First-principles data

| formula | symmetry | case | method | theoretical band gap [eV] | experiment |
|---|---|---|---|---|---|
| In<sub>3</sub>Ga<sub>3</sub>As<sub>4</sub>Sb<sub>2</sub> | #156 | - | N12 | 0.0 | - |
| NbRh | #123 | biaxially strained by +1.6% in the (100) plane | HSE06 | 0.0 | unstrained NbRh (L1_0, P4/mmm): band gap = 0 eV (a metal, no gap) |
| HfCoZn | #63 | +1.5% [100] uniaxial strain | HSE06 | 0.0 | - |
| FeRh<sub>3</sub>Al<sub>2</sub> | #123 | -3% [100] uniaxial strain | LDA | 0.0 | - |
| Ta2BP | P63/mmc | - | AM05 | 0.0 | - |
| GaAlBP<sub>3</sub> | #156 | - | DSH | 1.8 | - |
| In<sub>6</sub>WO<sub>12</sub> | #148 | -1.2% [0001] uniaxial strain | HSE06 | 3.7 | - |
| GdPd2In | Fm-3m | - | BEEF-vdW | 0.0 | - |
| SnPbGe<sub>2</sub>Si<sub>8</sub> | #1 | - | HSE06 | 0.7 | - |
| LaBi<sub>2</sub>O<sub>4</sub>Br | #123 | - | CAM-B3LYP | 4.9 | - |
| TaNiGa | #216 | - | LDA | 0.3 | - |
| CaPdSiN | #129 | - | MS-PBEl | 0.0 | - |
| Ta3W2Ti | P4/mmm | - | LDA | 0.0 | - |
| Sc<sub>2</sub>TiO | #65 | with the lattice vectors of Sc<sub>2</sub>ZrO | HSE06 | 0.0 | - |
| KTaO3 | Pm-3m | -0.75% biaxial strain in the (110) plane | TASK | 3.2 | unstrained KTaO3 (Pm-3m): band gap = 3.6 eV (powder, diffuse reflectance absorption spectroscopy) |
| PbMg<sub>4</sub>Te<sub>3</sub>Se<sub>2</sub> | #12 | - | HSE06 | 1.6 | - |